Crystal & Symmetry & Method & Atomic volume [Å^3/atom] & experimental value \\
\hline
Cr2(SO4)3 & #148 & r2SCAN0 & 12.3 & volume = 12.30 Å³/atom (diffraction) \\
tetragonal CsAuBr3 perovskite & - & HSE06+D3 & 33.2 & - \\
TlCr5Se8 & C2/m & RPBE & 22.8 & volume = 20.76 Å³/atom (diffraction) \\
KTaO3 & Pm-3m & rev-vdW-DF2 & 12.8 & volume = 12.69 Å³/atom (298 K, diffraction) \\
PtPb & P63/mmc & OFR2 & 22.0 & volume = 21.49 Å³/atom (diffraction) \\
Ir2S3 & #60 & revPBE+D3 & 15.3 & - \\
HoAu2 & #139 & B3LYP & 21.7 & volume = 20.15 Å³/atom (diffraction) \\
MgO & #225 & r2SCAN & 9.3 & volume = 9.33 Å³/atom (diffraction) \\